1. tetragonal CrFeNi8 [No. 85], 2/2 superlattice: r2SCAN meta-GGA volume per atom 11 Å^3/atom
2. hexagonal ScTe (scandium monotelluride) [No. 194]: r2SCAN+D3(BJ)-ATM volume per atom 25 Å^3/atom; vs lab value: volume = 24.71 Å³/atom (293 K, diffraction)
3. tetragonal ScCo2Ga2 [No. 139]: DFT (PBEsol) volume per atom 15 Å^3/atom
4. NaLiTa2O6 [R3], 1 + 1 superlattice: SevenNet-l3i5 (machine-learned potential) volume per atom 12 Å^3/atom
5. Mo3Ir [Pm-3n]: HSE06 hybrid DFT volume per atom 15 Å^3/atom
6. TiCrMo2C2N2 [P-3m1], 2 + 2 superlattice: r2SCAN meta-GGA volume per atom 10 Å^3/atom
7. 2H-copper(I) aluminate: HSE06 hybrid DFT volume per atom 10 Å^3/atom; vs lab value: volume = 9.99 Å³/atom (diffraction)
8. monoclinic Cu4TiGeSe3S3 [No. 8], 2/2 superlattice: PET-MAD-S 1.6 (machine-learned potential) volume per atom 20 Å^3/atom
9. orthorhombic HfV2P [No. 63]: PET-MAD-S 1.6 (machine-learned potential) volume per atom 15 Å^3/atom
10. monoclinic Sr2FeCuO4 [No. 12], 2/2 superlattice: r2SCAN meta-GGA (remark: not the ground state) volume per atom 15 Å^3/atom
11. tetragonal SrMg2Ge2 [No. 139]: PET-OMat-S (machine-learned potential) volume per atom 24 Å^3/atom
12. SnPbMg2Se2Te2 [P3m1], 1 + 1 superlattice: SG4 volume per atom 31 Å^3/atom
13. trigonal Ca2Ni3CuSiGe [No. 156], 1/1 superlattice: HSE06 hybrid DFT volume per atom 17 Å^3/atom
14. MoWO6 [P3], 1 + 1 superlattice: r2SCAN meta-GGA volume per atom 12 Å^3/atom
15. Mg2Cd4S4TeSe [Cm]: HSE06 hybrid DFT volume per atom 27 Å^3/atom
16. hexagonal ordered Hf0.5Zr0.5N [No. 194]: DFT (PBEsol) volume per atom 12 Å^3/atom
17. orthorhombic VCoSiGe [No. 25], 1/1 superlattice: PET-OMat-S (machine-learned potential) volume per atom 13 Å^3/atom
18. gamma titanium monoaluminide: r2SCAN+SOC volume per atom 16 Å^3/atom
19. trigonal CrMoP2 [No. 164], 1/1 superlattice: MACE-MPA-0 (machine-learned potential) volume per atom 14 Å^3/atom
20. monoclinic VCrB2 [No. 12], 4/4 superlattice: r2SCAN meta-GGA volume per atom 9 Å^3/atom
21. A15 V3Ir [Pm-3n]: DFT (PBEsol) volume per atom 13 Å^3/atom; vs lab value: volume = 13.70 Å³/atom (diffraction)
22. MnP-type iridium monosilicide [No. 62]: DFT (PBEsol) volume per atom 14 Å^3/atom; vs lab value: volume = 13.99 Å³/atom (diffraction)
23. orthorhombic HgAsP [No. 24]: DFT (PBEsol) volume per atom 24 Å^3/atom
24. orthorhombic RuAl2 [No. 62]: HSE12 volume per atom 14 Å^3/atom
25. tetragonal ordered Ta0.5Nb0.5Mo4 [No. 83], 1/1 superlattice: SevenNet-0 (machine-learned potential) volume per atom 16 Å^3/atom
26. rhombohedral V2Ru3Ge2 [No. 160]: r2SCAN meta-GGA volume per atom 14 Å^3/atom
27. tetragonal FeNiZn4Cd2 [No. 123]: DFT (PBEsol) volume per atom 14 Å^3/atom
28. rock-salt indium mononitride [No. 225]: r2SCAN meta-GGA volume per atom 13 Å^3/atom; vs lab value: InN (P63mc): volume = 15.39 Å³/atom (diffraction)
29. Mg2Hg4S4TeSe [Cm]: r2SCAN meta-GGA volume per atom 27 Å^3/atom
30. trigonal ordered Nb3Te0.5S0.5 [No. 147], 3/3 superlattice: DFT (PBEsol) volume per atom 17 Å^3/atom
31. NiAs-type aluminium arsenide [No. 194]: DFT-LDA volume per atom 18 Å^3/atom; vs lab value: AlAs (F-43m): volume = 22.67 Å³/atom (diffraction)
32. orthorhombic MgZrCo2Ni2 [No. 44], 1/1 superlattice: DFT (PBEsol) volume per atom 13 Å^3/atom